First-principles data

| Crystal | Space group | Case | Method | Remark | Result | experiment |
|---|---|---|---|---|---|---|
| ordered NbW0.5Mo0.5 | #35 | - | DFT (PBEsol) | - | cell volume per atom 16.4 Å^3/atom | - |
| V5Al | #65 | at 5 GPa | PET-OMat-S (machine-learned potential) | without LO-TO splitting | maximum zone-center phonon frequency (no LO-TO splitting) 404 cm^-1 | - |
| CrAu5 | #65 | -1.5% biaxial strain in the (001) plane | HSEsol | - | net magnetic moment μ 0.00 μB per atom | - |
| K2S2O5 | #11 | - | HSE06 hybrid DFT | - | calculated Eg 4.87 eV | - |
| two-layer pseudowollastonite (CaSiO3) | - | +1% biaxial strain in the (001) plane | rigid-ion Morse (force field) | - | cell volume per atom 13.6 Å^3/atom | unstrained CaSiO3 (C2/c): volume = 13.27 Å³/atom (diffraction) |
| MgHgZn3S5 | R3m | on the lattice of CdHgZn3S5 | HSE06 hybrid DFT | - | calculated Eg 1.93 eV | - |
| ordered CsCl0.25Br0.75 | #221 | - | optB88-vdW | - | formation enthalpy -2.13 eV/atom | - |
| YBiS2Se | #10 | - | PET-OMAD-S+D3(BJ) (machine-learned potential) | - | cell volume per atom 24.8 Å^3/atom | - |
| MnTe2 | #194 | - | DFT-LDA | not the ground state | elastic stiffness constant C12 20.43 GPa; elastic stiffness constant C13 23.26 GPa; elastic stiffness constant C33 46.51 GPa; elastic stiffness constant C44 15.55 GPa; Poisson's ratio (Voigt–Reuss–Hill average) 0.268 | - |
| TaPt8 | #139 | - | EAM (force field) | - | G_Hill 45.78 GPa; VRH Young's modulus 129.4 GPa; elastic stiffness constant C11 327.2 GPa; elastic stiffness constant C12 190.0 GPa; elastic stiffness constant C13 229.0 GPa; elastic stiffness constant C33 275.1 GPa | - |
| Zr3C2 | P-3m1 | - | DFT (PBEsol) | - | mean density of states in a window of roughly ±0.2 eV centred on EF 0.493 states/eV per atom; G_Hill 64.34 GPa; VRH Young's modulus 168.8 GPa; elastic stiffness constant C11 328.4 GPa; elastic stiffness constant C12 97.87 GPa; elastic stiffness constant C13 69.93 GPa | - |
| VCo | #221 | - | DFT-LDA | - | net magnetic moment μ 0.81 μB per atom | - |